First-principles data

Task: estimate the r²SCAN result for L12 PtCu3.
Answer: average volume per atom 12.5 A^3/atom

Task: estimate the r²SCAN+D3(BJ)-ATM result for monoclinic Ga2S3 (Cc).
Answer: average volume per atom 21.5 A^3/atom
When Ga2S3 (Cc) is measured, the volume is 21.34 Å³/atom (294 K, diffraction).

Q: What does GGA-PBEsol give for Al4P3Sb (R3m) (-1.2% uniaxial strain along [0001])?
A: The average volume per atom is 22.3 A^3/atom.

Task: estimate the GGA-PBEsol result for BaCF (C2/m).
Answer: average volume per atom 20.8 A^3/atom

Task: estimate the GGA-PBEsol result for CdHg3STe3 (Amm2).
Answer: average volume per atom 31.9 A^3/atom

Q: What does GGA-PBEsol give for K2NbO3F (I4mm)?
A: The average volume per atom is 15.2 A^3/atom.

Task: estimate the HSE result for AgAsSe (P-3m1).
Answer: average volume per atom 26.0 A^3/atom

Task: estimate the AM05 result for cubic BAs (at 6 GPa).
Answer: average volume per atom 13.1 A^3/atom
Measurements on BAs (F-43m) at ambient pressure find a volume of 13.63 Å³/atom (diffraction).

Task: estimate the PET-OMAD-S+D3(BJ) (machine-learned potential) result for Ga2PSb (I-42d).
Answer: average volume per atom 23.0 A^3/atom

Q: What does r²SCAN give for Cd2Zn2SSe3 (R3m)?
A: The average volume per atom is 24.8 A^3/atom.

Task: estimate the MS-B86bl result for AlZr6Sn (P-6m2).
Answer: average volume per atom 21.7 A^3/atom

Q: What does HSE06+D3(BJ) give for TiMoS4 (R3m)?
A: The average volume per atom is 17.2 A^3/atom.

Q: What does vdW-DF2 give for ZnIr2Sn2 (P-3m1)?
A: The average volume per atom is 20.8 A^3/atom.

Q: What does HSEsol+SOC give for Pt2AgZn (Pmmm)?
A: The average volume per atom is 14.8 A^3/atom.

Task: estimate the SG4 result for Sr2CdAs2 (Cmc2_1).
Answer: average volume per atom 28.0 A^3/atom
In experiments on Sr2CdAs2 (Cmc21), the volume is 28.52 Å³/atom (150 K, diffraction).

Task: estimate the vdW-DF2 result for SnGe5Si2 (Cmm2).
Answer: average volume per atom 26.6 A^3/atom